We ran DFT (LDA) on PbGe5 [P3m1] and found that its density of states N(E) averaged over approximately EF ± 0.2 eV is 0.139 states/eV per atom.
We ran DFT-PBE on MoReS4 [P-3m1] (remark: doubtful: it includes the strain energy of another functional's geometry) and found that its formation energy from the elements is -0.56 eV per atom.
When CdHgIn2Al2O8 [Pm] (-0.8% biaxial strain in the (001) plane) is calculated with DFT-PBE, the strain-induced change in total energy is 1.181 meV per atom and the average in-plane normal stress (+ tensile, − compressive) is -1.728 GPa.
We ran DFT-PBE on TiVO4 [Pmmm] (-1.5% biaxial strain in the (001) plane, other dimensions held) and found that its net magnetization is 0.17 μB per atom.
We ran DFT (LDA) on TiF [P63/mmc] (at 10 GPa) and found that its volume is 9.9 Å³/atom.
When AgCuCl2 [P3m1] (at 6 GPa) is calculated with DFT-PBE, the volume is 19.9 Å³/atom.
When SrTiO3 [P4mm] is calculated with DFT (LDA), the calculated bandgap is 1.80 eV. As measured, SrTiO3 (cubic perovskite, Pm-3m) has a band gap of 3.2 eV.
When Cu2ZnSnSSe3 [Cm] (+3% biaxial strain in the (001) plane, other dimensions held) is calculated with DFT-HSE06, the calculated bandgap is 0.56 eV. In experiments on Cu2ZnSn(S0.25Se0.75)4 (alloy, kesterite, I-4), the optical gap is 1.1 eV (film, solar cell absorber, S/(S+Se) ratio by EDS, external quantum efficiency).
When Bi3Te2Se [P3m1] (-0.5% biaxial strain in the (0001) plane) is calculated with PBE+D3(BJ), the a-axis length is 4.339 Å, the c-axis lattice parameter is 23.47 Å, the ρ_calc is 8.341 g/cm^3, the mean nearest-neighbor separation is 3.032 Å, the shortest Se nearest-neighbour distance is 2.907 Å and the longest center-to-vertex distance in the Se coordination polyhedron is 2.923 Å.
We ran DFT-PBE on YCo4Al8 [I4/mmm] (remark: doubtful: it includes the strain energy of another functional's geometry) and found that its formation energy from the elements is -0.47 eV per atom.
When PbCdTe2 [R-3m] (+2.4% uniaxial strain along [0001], other dimensions held) is calculated with DFT-r2SCAN, the strain-induced change in total energy is 3.824 meV per atom and the σ (uniaxial, tension positive) is 1.619 GPa.
We ran DFT-PBE on a 2D slab of HfPt2SSe5 (+2% uniaxial strain along a shortest lattice vector, other dimensions held) (remark: doubtful) and found that its ionisation energy is 5.61 eV.
When CdSe [Fm-3m] (started as rocksalt) is calculated with r2SCAN+D4, the volume is 22.7 Å³/atom. When CdSe (P63mc) is measured, the volume is 28.05 Å³/atom (diffraction).
When Nb2MoVO8 [Cmm2] is calculated with PET-OMat-S (machine-learned potential) (remark: not the ground state; doubtful: it relaxed to a cell whose proportions differ from the given one's by over 8%), the volume is 12.1 Å³/atom.
When SnCdZn2O4 [P3m1] is calculated with DFT-PBE, the formation energy from the elements is -1.13 eV per atom.
We ran GFN1-xTB (tight binding) on Si [I-43m] (+1.2% uniaxial strain along [001]) and found that its calculated bandgap is 0.82 eV. In the lab, unstrained Si (diamond cubic, Fd-3m) shows a band gap of 1.12 eV (300 K, absorptance spectroscopy with Tauc analysis).
When PtIrSi2 [Pm] is calculated with DFT-r2SCAN, the formation energy from the elements is -0.78 eV per atom.
When Li2AgAl [F-43m] (on the lattice of Li2AgSn) is calculated with DFT-r2SCAN, the density of states N(E) averaged over approximately EF ± 0.2 eV is 0.336 states/eV per atom and the mean Fermi velocity ⟨vF⟩ is 9.988 10⁵ m/s.
When TaTiV2O8 [Cm] is calculated with DFT-PBEsol, the formation energy from the elements is -2.69 eV per atom.
We ran DFT-HSE06 on Li2NiMn3O8 [R-3m] (remark: not the ground state) and found that its calculated bandgap is 2.11 eV.
When Ga2AlBAs4 [Pm] is calculated with revPBE+D3(BJ), the hole effective mass (harmonic mean over directions) is 0.122 m_e.
When B3NPAs [Cm] (at 5 GPa) is calculated with GFN1-xTB (tight binding), the volume is 10.1 Å³/atom.
When SrMgSe2 [R-3m] is calculated with PBEsol+D3, the second-order elastic constant C13 is 36.63 GPa, the second-order elastic constant C33 is 98.61 GPa, the second-order elastic constant C44 is 38.52 GPa, the Poisson's ratio (Voigt–Reuss–Hill average) is 0.253, the longitudinal sound velocity vl (polycrystalline) is 4.683 km s⁻¹ and the transverse acoustic velocity vT in polycrystalline form is 2.692 km s⁻¹.
We ran DFT-PBE on SiC [Pmma] and found that its density of states N(E) averaged over approximately EF ± 0.2 eV is 0.218 states/eV per atom and its mean Fermi velocity ⟨vF⟩ is 7.554 10⁵ m/s.